According to Boltzmann equation in PET-MAD, on a structure that the potential relaxed and DFT didn't, Ca₂BN [C2/m] (temperature: 300) (remark: without scattering by electrons; metallic, and in good metals electrons carry most of the heat; the lattice part leaves out scattering by electrons, so may be too high) has a phononic thermal conductivity κ_ph parallel to the crystallographic b axis at room temperature from the BTE with a machine learning potential (MLP) of 8.70 W/mK and a κ_L along c at room temperature (MLIP-BTE) of 4.83 W/mK.
At the Boltzmann equation in r2SCAN+rVV10, with Cu's mass set to 197 level, yttrium copper selenide (Y₂CuSe) [R3̄m] (temperature: 300, mass of: Cu, mass: 197.0) (remark: without scattering by electrons or spins; metallic, and in good metals electrons carry most of the heat; the lattice part leaves out scattering by electrons, so may be too high) shows a κ_l,b (300 K, BTE, r2SCAN, mass substitution on one element) of 2.81 W/mK and a phonon thermal conductivity in the c direction at room temperature from the BTE with r2SCAN force constants and one element assigned a different mass of 3.74 W/mK.
At the DFT (r2SCAN) level, titanium germanide (Ti₃Ge₂) [P4/mbm] shows a shear modulus μ of 92 GPa and a Young's modulus E of 225 GPa.
At the DFT (r2SCAN) level, the (21-31) surface of ZrTe [P-6m2] shows a surface formation energy of 0.9 J/m².
According to DFT (r2SCAN), Y₄P₃Se [I4/mmm] has a net magnetization of 0.0 μB/atom.
According to HSE06+D3, silver scandium sulfide (AgScS₂) [R3m] (remark: without LO-TO splitting) has a highest phonon wavenumber at q = 0 (without LO–TO splitting) of 394 cm⁻¹.
At the DFT (r2SCAN) level, the Hf-Cu compound HfCu₂ [Imma] shows a density of 11.43 g/cm³, an energy relative to competing phases of 42 meV atom⁻¹, an atomization energy per atom of 4.86 eV per atom and a D(E_F) of 0.47 per eV per atom.
Measurements on SrCaPb (Pnma) find a volume of 35.84 Å³/atom (diffraction). At the hybrid DFT (HSE06) level, the Sr-Ca-Pb compound SrCaPb [Pnma] shows an average volume per atom of 36 Å³/atom.